{"formula": "alpha-quartz GeO₂", "sg": "No. 154", "experimental value": "volume 13.53 Å³/atom (diffraction)", "xc": "CHGNet 0.3.0 (machine-learned potential)", "volume [A^3/atom]": 14.4}
{"formula": "TaNb₂WGe₄", "sg": "No. 160", "xc": "PET-OMAD-S (machine-learned potential)", "volume [A^3/atom]": 17.3}
{"formula": "Heusler Ni2MnSn", "sg": "Fm-3m", "case": "-0.75% biaxial strain in the (111) plane", "experimental value": "unstrained Ni2MnSn (Fm-3m): volume 13.91 Å³/atom (diffraction)", "xc": "DFT-PBEsol", "volume [A^3/atom]": 13.1}
{"formula": "Zn₄GeSiO₈", "sg": "No. 82", "case": "+3% uniaxial strain parallel to [100]", "xc": "rigid-ion Morse (force field)", "volume [A^3/atom]": 11.8}
{"formula": "PbF₂", "sg": "No. 225", "case": "+2.4% biaxial strain parallel to (001)", "experimental value": "unstrained PbF2 (Fm-3m): volume 17.38 Å³/atom (diffraction)", "xc": "DFT-PBE", "volume [A^3/atom]": 18.4}
{"formula": "RuCoNi₂", "sg": "No. 216", "xc": "SevenNet-l3i5 (machine-learned potential)", "volume [A^3/atom]": 11.6}
{"formula": "rock-salt PbTe", "sg": "Fm-3m", "case": "-1% biaxial strain in the (110) plane", "experimental value": "unstrained PbTe (Fm-3m): volume 33.60 Å³/atom (diffraction)", "xc": "GFN1-xTB (tight binding)", "volume [A^3/atom]": 29.8}
{"formula": "NiSb2F12", "sg": "P-1", "xc": "rev-vdW-DF2", "volume [A^3/atom]": 13.1}
{"formula": "KBiO₂", "sg": "No. 166", "experimental value": "KBiO2 (C2/c): volume 18.92 Å³/atom (diffraction)", "xc": "DFT-PBE", "volume [A^3/atom]": 17.9}
{"formula": "FeCoB₂", "sg": "No. 119", "case": "-0.5% uniaxial strain parallel to [100]", "xc": "DFT-PBEsol", "volume [A^3/atom]": 7.7}
{"formula": "InGaPAs", "sg": "No. 160", "xc": "PET-OMat-S (machine-learned potential)", "volume [A^3/atom]": 25.1}
{"formula": "cubic Rb₃Bi", "xc": "RPBE", "volume [A^3/atom]": 51.1}
{"formula": "Hf₃Al₃C₅", "sg": "No. 194", "case": "at p = 6 GPa", "xc": "SevenNet-0 (machine-learned potential)", "volume [A^3/atom]": 11.7}
{"formula": "Ba₂RuNbO₆", "sg": "No. 123", "xc": "DFT-PBE", "volume [A^3/atom]": 13.6}
{"formula": "BaAl₂HfO₆", "sg": "No. 44", "xc": "SevenNet-l3i5 (machine-learned potential)", "volume [A^3/atom]": 11.2}
{"formula": "TlFeNbO4", "sg": "P4322", "xc": "PBE+U", "volume [A^3/atom]": 15.0}
{"formula": "VWSb₂", "sg": "No. 164", "xc": "DFT-PBE", "volume [A^3/atom]": 21.4}
{"formula": "InOF", "sg": "No. 70", "case": "-0.75% biaxial strain parallel to (010)", "experimental value": "unstrained InOF (Fddd): volume 12.48 Å³/atom (diffraction)", "xc": "DFT-PBE", "volume [A^3/atom]": 12.9}
{"formula": "Na₃AsS₄", "sg": "No. 217", "xc": "DFT-PBE", "volume [A^3/atom]": 22.7}
{"formula": "SiGa", "sg": "No. 119", "xc": "WC", "volume [A^3/atom]": 16.9}
{"formula": "Eu₂Ir₆Rh₆P₇", "sg": "No. 147", "xc": "PBE+U", "volume [A^3/atom]": 15.0}
{"formula": "Al2Se2ClBr", "sg": "Pmm2", "case": "+1.2% biaxial strain in the (001) plane", "xc": "PBEsol+D3(BJ)", "volume [A^3/atom]": 21.7}
{"formula": "IrRh", "sg": "No. 123", "case": "-2.25% biaxial strain parallel to (001)", "xc": "DFT (r2SCAN)", "volume [A^3/atom]": 13.7}
{"formula": "Ba₂SrTi₃O₉", "sg": "No. 65", "case": "at p = 4 GPa", "xc": "DFT-PBE", "volume [A^3/atom]": 12.5}
{"formula": "CdZnNb2S7", "sg": "C2", "xc": "DFT-PBEsol", "volume [A^3/atom]": 23.2}
{"formula": "ordered Mg₀.₇₅Zn₀.₂₅S", "sg": "No. 221", "case": "at p = 6 GPa", "xc": "PET-OMat-S (machine-learned potential)", "volume [A^3/atom]": 16.4}
{"formula": "SnTeO₅", "sg": "No. 38", "xc": "PET-OMat-S (machine-learned potential)", "volume [A^3/atom]": 14.5}
{"formula": "L12 PtNi₃", "sg": "No. 221", "case": "at p = 4 GPa", "xc": "MEAM (force field)", "volume [A^3/atom]": 11.7}
{"formula": "Pb₂NbSnO₆", "sg": "No. 123", "xc": "MACE-MPA-0 (machine-learned potential)", "volume [A^3/atom]": 14.0}
{"formula": "Ti₂Fe₄SnC", "sg": "No. 123", "xc": "SevenNet-l3i5 (machine-learned potential)", "remark": "doubtful: it relaxed to a cell whose proportions differ from the given one's by over 8%", "volume [A^3/atom]": 12.1}
{"formula": "WMoSe2Te2", "sg": "P3m1", "case": "at 3 GPa", "xc": "PBE+D3(BJ)", "volume [A^3/atom]": 20.8}
{"formula": "LiSr₂ReO₆", "sg": "No. 123", "case": "P4/mmm atomic arrangement with 67% mixed pairs", "xc": "PET-OMAD-S (machine-learned potential)", "volume [A^3/atom]": 12.0}